DFT results

formula & space group & method & volume [Å³/atom] & lab value \\
\hline
Hf2CuGa & Fm-3m & PBEsol & 17 & - \\
CsSnSbBr6 & P312 & r²SCAN & 44 & - \\
Zn5S2SeTe2 & R3m & HSE06 & 24 & - \\
Rb2NaMnF6 & I4/mmm & r²SCAN & 15 & volume 15.15 Å³/atom (diffraction) \\